First-principles data

PBEsol run on hexagonal NiAuCu3In intermetallic in P-6m2, No. 187 finished: density of states within about 0.2 eV of the Fermi level = 0.386 states/eV per atom
r2SCAN+SOC run on SrMg2Zn6 in Immm finished: density of states within about 0.2 eV of the Fermi level = 0.371 states/eV per atom
LDA run on monoclinic PtCo2NiGe4 (platinum cobalt nickel germanide) in Pm, No. 6 finished: density of states within about 0.2 eV of the Fermi level = 0.322 states/eV per atom
PBEsol run on SrZrSb2 in R-3m finished: density of states within about 0.2 eV of the Fermi level = 0.246 states/eV per atom, mean Fermi velocity = 5.974 10⁵ m/s
LDA run on monoclinic TaW5 intermetallic in C2/m, No. 12 finished: density of states within about 0.2 eV of the Fermi level = 0.384 states/eV per atom
rev-vdW-DF2 run on orthorhombic Ru3Ni intermetallic in Pmm2, No. 25, +1.5% (001) biaxial strain finished: density of states within about 0.2 eV of the Fermi level = 1.047 states/eV per atom, mean Fermi velocity = 3.526 10⁵ m/s, energy relative to the unstrained cell = 9.864 meV/atom, mean in-plane stress, positive in tension = 8.059 GPa
WC run on tetragonal Sr2HfTiSe6 (strontium hafnium titanium selenide) in P4mm, No. 99, pressurized to 0.5 GPa finished: density of states within about 0.2 eV of the Fermi level = 0.190 states/eV per atom
PBEsol run on Ti3Sn in Cmcm, at 8 GPa finished: density of states within about 0.2 eV of the Fermi level = 0.875 states/eV per atom
PBEsol run on tetragonal V5MnOs4 intermetallic in P4/mmm, No. 123, using the V5MnFe4 cell parameters finished: density of states within about 0.2 eV of the Fermi level = 0.963 states/eV per atom
r2SCAN+SOC run on orthorhombic YIrGe2 (yttrium iridium germanide) in Cmcm, No. 63 finished: density of states within about 0.2 eV of the Fermi level = 0.405 states/eV per atom
r²SCAN run on trigonal NbTi2SSe5 in P3m1, No. 156, (0001) plane strained biaxially by +3%, remaining dimensions unchanged (remark: doubtful) finished: density of states within about 0.2 eV of the Fermi level = 0.463 states/eV per atom
LDA run on cubic HfNi4Cd intermetallic in F-43m, No. 216 finished: density of states within about 0.2 eV of the Fermi level = 0.672 states/eV per atom
LDA run on orthorhombic Cr2TaMoC4 (chromium tantalum molybdenum carbide) in Pmm2, No. 25 finished: density of states within about 0.2 eV of the Fermi level = 0.482 states/eV per atom
AM05 run on HfRhCoGa in F-43m finished: density of states within about 0.2 eV of the Fermi level = 0.608 states/eV per atom, mean Fermi velocity = 3.365 10⁵ m/s, spin polarisation near the Fermi level = 19.29 %, largest spin moment on one atom = 0.637 μB
PBEsol run on orthorhombic NbW2Ge2Si4 in Fmm2, No. 42, uniaxial [010] strain of -1.5% finished: density of states within about 0.2 eV of the Fermi level = 0.284 states/eV per atom, energy relative to the unstrained cell = 4.386 meV/atom, uniaxial stress, positive in tension = -6.759 GPa
vdW-DF-C09 run on Nb3Al2 in P4/mbm, at 5 GPa finished: density of states within about 0.2 eV of the Fermi level = 0.402 states/eV per atom
rVV10 run on 1T-silicon ditelluride, uniaxial [1-100] strain of -2.4% finished: density of states within about 0.2 eV of the Fermi level = 0.507 states/eV per atom, mean Fermi velocity = 5.106 10⁵ m/s, energy relative to the unstrained cell = 3.185 meV/atom, uniaxial stress, positive in tension = -1.244 GPa
BEEF-vdW run on orthorhombic Mg3RuPd2InPb2 in Amm2, No. 38, using the Mg3RuPd2InGe2 cell parameters (remark: doubtful) finished: density of states within about 0.2 eV of the Fermi level = 0.408 states/eV per atom
PBEsol+SOC run on L12-ordered CoPt3, (110) plane strained biaxially by +2%, remaining dimensions unchanged finished: density of states within about 0.2 eV of the Fermi level = 1.466 states/eV per atom, largest spin moment on one atom = 1.927 μB, largest orbital moment on one atom, in size = 0.070 μB; vs observed: unstrained CoPt3 (Pm-3m): ordered moment 1.64 μB (for Co, polarized neutron diffraction)
r²SCAN run on tetragonal Y2RePt3Si4 (yttrium rhenium platinum silicide) in P-4m2, No. 115, +3% (001) biaxial strain finished: density of states within about 0.2 eV of the Fermi level = 0.352 states/eV per atom, energy relative to the unstrained cell = 23.92 meV/atom, mean in-plane stress, positive in tension = 7.363 GPa
optPBE-vdW run on monoclinic ZrNi3Ge4 (zirconium nickel germanide) in Pm, No. 6 finished: density of states within about 0.2 eV of the Fermi level = 0.472 states/eV per atom
PBEsol run on Lu2FeO4 in I4/mmm, on the lattice of La2FeO4 finished: density of states within about 0.2 eV of the Fermi level = 0.314 states/eV per atom, spin polarisation near the Fermi level = -43.98 %, largest spin moment on one atom = 2.764 μB
PBEsol run on Nb5Cr4 in I4/mmm, on the lattice of V5Cr4 finished: density of states within about 0.2 eV of the Fermi level = 0.567 states/eV per atom
MS-B86bl run on orthorhombic Hf3SiO in Cmcm, No. 63 finished: density of states within about 0.2 eV of the Fermi level = 0.281 states/eV per atom
r²SCAN run on rhombohedral KAgCl3 (potassium silver chloride) in R-3c, No. 167, +0.8% (0001) biaxial strain finished: density of states within about 0.2 eV of the Fermi level = 0.272 states/eV per atom, energy relative to the unstrained cell = 0.434 meV/atom, mean in-plane stress, positive in tension = 0.409 GPa
r²SCAN run on L10 TiIr, [001], [100] shear strain component = +3.6% finished: density of states within about 0.2 eV of the Fermi level = 0.875 states/eV per atom, mean Fermi velocity = 4.535 10⁵ m/s, energy relative to the unstrained cell = 4.813 meV/atom, shear stress = 2.884 GPa
WC run on tetragonal CsRb2RhO4 (cesium rubidium rhodium oxide) in I-4m2, No. 119, uniaxial [001] strain of -3% finished: density of states within about 0.2 eV of the Fermi level = 0.554 states/eV per atom, spin polarisation near the Fermi level = 99.23 %, largest spin moment on one atom = 0.893 μB
rev-vdW-DF2 run on trigonal NbSn2S4Se2 in P3m1, No. 156 finished: density of states within about 0.2 eV of the Fermi level = 0.394 states/eV per atom
r²SCAN run on ZrNi2In5 in I4/mmm, +1.5% biaxial strain in the (001) plane finished: density of states within about 0.2 eV of the Fermi level = 0.367 states/eV per atom, energy relative to the unstrained cell = 4.003 meV/atom, mean in-plane stress, positive in tension = 2.215 GPa
MS1 run on tetragonal BaPdSn3 intermetallic in I4mm, No. 107 finished: density of states within about 0.2 eV of the Fermi level = 0.354 states/eV per atom
SCAN run on tetragonal MgPt4PdSb (magnesium platinum palladium antimonide) in P4/mmm, No. 123, -1.5% (001) biaxial strain finished: density of states within about 0.2 eV of the Fermi level = 0.357 states/eV per atom
r²SCAN run on tetragonal PdIn5 intermetallic in P4/mmm, No. 123 finished: density of states within about 0.2 eV of the Fermi level = 0.363 states/eV per atom